Formula, Symmetry, Case, experiment, Method, Remark, Result
CaCuO2, Cmmm, -, -, SevenNet-l3i5 (machine-learned potential), -, VRH shear modulus G 36.37 GPa; E_Hill 98.16 GPa; ν_VRH 0.349; polycrystalline P-wave velocity 5.808 km s⁻¹; polycrystalline transverse sound velocity 2.794 km s⁻¹; elastic Debye temperature θ_D 407.5 K
Cd5BeSe4Te2, P3m1, -, -, SOGGA, doubtful: the gap is so narrow that the bands may be crossed or inverted, calculated minimum direct energy gap 0.073 eV
VCo3, P63/mmc, +1.5% biaxial strain in the (0001) plane, "unstrained VCo3 (P63/mmc): a = 5.032, c = 12.27 Å (diffraction)", r2SCAN meta-GGA, -, a-axis lattice constant 4.997 angstrom; c 11.91 angstrom; mass density 8.806 g cm⁻³; mean nearest-neighbour (NN) spacing 2.434 angstrom; shortest V–neighbor distance in the first coordination shell 2.425 angstrom; longest V–neighbour distance in the first coordination sphere 2.506 angstrom
HfCuF6, R-3, -, -, SevenNet-0 (machine-learned potential), without LO-TO splitting, highest phonon wavenumber at q = 0 (without LO–TO splitting) 588 cm-1
Ba2Ag3Se2Te2, I4/mmm, -, -, r2SCAN meta-GGA, -, density of states within about 0.2 eV of the Fermi energy 0.126 states/eV per atom
Li2HfSSe2, C2/m, -, -, DFT (PBEsol), doubtful, CBM effective mass 0.72 m₀
stannite-type Cu2ZnGeS4, -, strained +4.5% in shear between [001] and [100], "unstrained Cu2ZnGeS4 (phase not stated): refractive index 2.65 (at 886 nm, at photon energy 1.4 eV)", DFT (PBEsol), -, strong optical absorption onset E_onset at 10 μm⁻¹ 1.498 eV; spectral reflectance at 589 nm 26.77 %; real refractive index (589 nm) 2.966; optical constant k at λ = 589 nm 0.685; real refractive index (193 nm) 2.402; optical constant k at λ = 193 nm 1.926
1T-PtS2, P-3m1, (10-10) in-plane biaxial strain of +1%, unstrained PtS2 (P-3m1): band gap 0.95 eV (layer-type structure), DSH, -, calculated band gap 1.2 eV